At the HSE06 level, MgSc2S4 (Fd-3m) shows a computed band gap of 2.6 eV. Measurements on MgSc2S4 (Fd-3m) find a band gap of 3.0 eV (powder, 300 K, optical).
At the HSE06 level, Cs3Tl2Cl9 (P-3m1) shows a computed band gap of 1.9 eV.